Q: What does PBE0 give for BaV2O6·H2O in P212121?
A: The isotropic shear modulus is 16.6 GPa, the isotropic Young's modulus is 41.7 GPa, the isotropic Poisson's ratio is 0.258, the elastic constant C11 is 58.6 GPa, the elastic constant C12 is 24.2 GPa and the elastic constant C13 is 19.0 GPa.

As measured, PtSb2 (Pa-3) has a C11 of 260 GPa (pyrite, single crystal, 298 K, ultrasonic pulse-echo) and a C12 of 68 GPa (pyrite, single crystal, 298 K, ultrasonic pulse-echo).
Task: estimate the OFR2 result for pyrite-type PtSb₂.
Answer: isotropic shear modulus 68.8 GPa, isotropic Young's modulus 173 GPa, isotropic Poisson's ratio 0.260, elastic constant C11 245 GPa, elastic constant C12 58.1 GPa and elastic constant C13 58.1 GPa

In the lab, NbCr2 (Fd-3m) shows a shear modulus of 79.6 GPa (experiment quoted from Chu et al. 1995), a Young's modulus of 214.1 GPa (experiment quoted from Chu et al. 1995) and a Poisson's ratio of 0.34 (experiment quoted from Chu et al. 1995).
Task: estimate the MS2 result for C15 NbCr2 in Fd-3m.
Answer: isotropic shear modulus 41.2 GPa, isotropic Young's modulus 117 GPa, isotropic Poisson's ratio 0.421, elastic constant C11 275 GPa, elastic constant C12 232 GPa and elastic constant C13 232 GPa

Q: What does LAK give for NH₄Cl in P4̄3m?
A: The isotropic shear modulus is 14.8 GPa, the isotropic Young's modulus is 38.2 GPa, the isotropic Poisson's ratio is 0.289, the elastic constant C11 is 51.1 GPa, the elastic constant C12 is 19.7 GPa and the elastic constant C13 is 19.7 GPa.

As measured, NdB6 (Pm-3m) has a C11 of 469 GPa (single crystal, 200 K, ultrasonic) and a C12 of 73 GPa (single crystal, 200 K, ultrasonic).
Q: What does MS2 give for NdB₆ in Pm3̄m?
A: The isotropic shear modulus is 115 GPa, the isotropic Young's modulus is 286 GPa, the isotropic Poisson's ratio is 0.242, the elastic constant C11 is 497 GPa, the elastic constant C12 is 29.1 GPa and the elastic constant C13 is 29.1 GPa.

Experimentally, Mg2Sn (Fm-3m) has a shear modulus of 34.2 GPa (Voigt average from measured stiffnesses), a C11 of 82.4 GPa (sound velocities) and a C12 of 20.8 GPa.
Q: What does rev-vdW-DF2 give for antifluorite Mg₂Sn?
A: The isotropic shear modulus is 28.9 GPa, the isotropic Young's modulus is 70.5 GPa, the isotropic Poisson's ratio is 0.218, the elastic constant C11 is 74.1 GPa, the elastic constant C12 is 25.5 GPa and the elastic constant C13 is 25.5 GPa.

Q: What does AM05 give for skutterudite CeFe₄P₁₂?
A: The isotropic shear modulus is 145 GPa, the isotropic Young's modulus is 344 GPa, the isotropic Poisson's ratio is 0.187, the elastic constant C11 is 395 GPa, the elastic constant C12 is 78.1 GPa and the elastic constant C13 is 78.1 GPa.

As measured, Tm (P63/mmc) has a shear modulus of 30.5 GPa (hexagonal), a Young's modulus of 74.8 GPa (hcp), a Poisson's ratio of 0.213 (hcp), a C11 of 92.5 GPa (ultrasonic velocities at room temperature) and a C12 of 33.5 GPa (ultrasonic velocities at room temperature).
Q: What does BLYP give for hcp Tm in P6₃/mmc?
A: The isotropic shear modulus is 28.2 GPa, the isotropic Young's modulus is 69.7 GPa, the isotropic Poisson's ratio is 0.235, the elastic constant C11 is 80.5 GPa, the elastic constant C12 is 25.4 GPa and the elastic constant C13 is 24.0 GPa.